{"compound": "InTe", "space_group": "R3m", "method": "r²SCAN+D3(BJ)", "cell volume per atom [Å^3/atom]": 35.5, "lab value": "InTe (Fm-3m): volume = 29.22 Å³/atom (diffraction)"}
{"compound": "IrGa3", "space_group": "P42/mnm, no. 136", "method": "PET-OMat-S (machine-learned potential)", "cell volume per atom [Å^3/atom]": 18.5}
{"compound": "Zn2Al5", "space_group": "C2/m", "method": "SevenNet-0 (machine-learned potential)", "cell volume per atom [Å^3/atom]": 16.2}
{"compound": "CoNi2Si6", "space_group": "P-3m1", "method": "PBE", "cell volume per atom [Å^3/atom]": 13.1}
{"compound": "B27 titanium monosilicide", "method": "PBEsol", "cell volume per atom [Å^3/atom]": 14.5}
{"compound": "Mg2ZnO3", "space_group": "P-3m1, no. 164", "method": "rigid-ion Morse (force field)", "cell volume per atom [Å^3/atom]": 9.4}
{"compound": "TiSnGeSiO8", "space_group": "P1", "method": "PBEsol", "cell volume per atom [Å^3/atom]": 18.7}
{"compound": "WSSe", "space_group": "Cm, no. 8", "method": "PET-OMAD-S+D3(BJ) (machine-learned potential)", "cell volume per atom [Å^3/atom]": 17.7}
{"compound": "IrAl3", "space_group": "R-3m", "method": "PBEsol", "cell volume per atom [Å^3/atom]": 15.1}
{"compound": "Sr4PdPb", "space_group": "Pmn21, no. 31", "method": "PBE", "cell volume per atom [Å^3/atom]": 37.3}
{"compound": "Sb2S3", "space_group": "C2/m", "method": "PBE+D3(BJ)", "cell volume per atom [Å^3/atom]": 23.8, "lab value": "Sb2S3 (Pnma): volume = 24.37 Å³/atom (diffraction)"}
{"compound": "NaZnSb (sodium zinc antimonide)", "space_group": "P4/nmm, no. 129", "method": "LDA", "cell volume per atom [Å^3/atom]": 22.4, "lab value": "volume = 24.61 Å³/atom (diffraction)"}
{"compound": "Sc2CN", "space_group": "P4/mmm, no. 123", "method": "r²SCAN+D3(BJ)", "cell volume per atom [Å^3/atom]": 11.9}
{"compound": "K2Na5AgSe4", "space_group": "Cm", "method": "SevenNet-0 (machine-learned potential)", "cell volume per atom [Å^3/atom]": 27.2}
{"compound": "ordered Cd0.75Zn0.25S", "space_group": "P-43m, no. 215", "method": "Stillinger-Weber (force field)", "cell volume per atom [Å^3/atom]": 23.5}
{"compound": "La2O3", "space_group": "P-3m1", "method": "LDA", "cell volume per atom [Å^3/atom]": 15.6, "lab value": "La2O3 (Ia-3): volume = 18.62 Å³/atom (diffraction)"}
{"compound": "Co6Fe4NiPt", "space_group": "Fmm2, no. 42", "method": "SevenNet-l3i5 (machine-learned potential)", "cell volume per atom [Å^3/atom]": 11.4}
{"compound": "InGaAlP3", "space_group": "Imm2", "method": "PET-OMat-S (machine-learned potential)", "cell volume per atom [Å^3/atom]": 22.6}
{"compound": "bismuthinite (bismuth sulfide)", "space_group": "Pnma, no. 62", "method": "PBEsol", "cell volume per atom [Å^3/atom]": 24.3, "lab value": "volume = 25.36 Å³/atom (diffraction)"}
{"compound": "Hf2ZrTi2N5", "space_group": "Imm2, no. 44", "method": "r²SCAN", "cell volume per atom [Å^3/atom]": 10.9}
{"compound": "CsPbBrCl2", "space_group": "Pmn21", "method": "LDA", "cell volume per atom [Å^3/atom]": 31.6}
{"compound": "ordered CdSe0.2Te0.8", "space_group": "Cm, no. 8", "method": "Stillinger-Weber (force field)", "cell volume per atom [Å^3/atom]": 32.7}
{"compound": "Heusler Co2MnSi", "space_group": "Fm-3m", "method": "SevenNet-l3i5 (machine-learned potential)", "cell volume per atom [Å^3/atom]": 11.2, "lab value": "volume = 11.09 Å³/atom (diffraction)"}
{"compound": "ordered Mg3Sb1.5As0.5", "space_group": "R-3m, no. 166", "method": "PET-OMat-S (machine-learned potential)", "cell volume per atom [Å^3/atom]": 28.2}
{"compound": "Cd2Zn2SnGeO8", "space_group": "Pmm2, no. 25", "method": "LDA", "cell volume per atom [Å^3/atom]": 11.9}
{"compound": "RbNa3Mg4F12", "space_group": "Im-3m, no. 229", "method": "SevenNet-0 (machine-learned potential)", "cell volume per atom [Å^3/atom]": 12.8}
{"compound": "Ca4SeS3O12", "space_group": "Pm", "method": "PBE", "cell volume per atom [Å^3/atom]": 14.5}
{"compound": "demicheleite-(I) (bismuth sulfoiodide)", "method": "r²SCAN", "cell volume per atom [Å^3/atom]": 32.8, "lab value": "volume = 29.62 Å³/atom (diffraction)"}
{"compound": "hafnon (hafnium silicate)", "method": "PBEsol", "cell volume per atom [Å^3/atom]": 10.7, "lab value": "volume = 10.73 Å³/atom (diffraction)"}
{"compound": "YRu2Si2", "space_group": "I4/mmm, no. 139", "method": "SevenNet-l3i5 (machine-learned potential)", "cell volume per atom [Å^3/atom]": 16.8}
{"compound": "monoclinic zirconia", "space_group": "P21/c, no. 14", "method": "SevenNet-l3i5 (machine-learned potential)", "cell volume per atom [Å^3/atom]": 12.2, "lab value": "volume = 11.70 Å³/atom (diffraction)"}
{"compound": "Sr4Al3GaGe4", "space_group": "P-6m2, no. 187", "method": "r²SCAN", "cell volume per atom [Å^3/atom]": 25.3}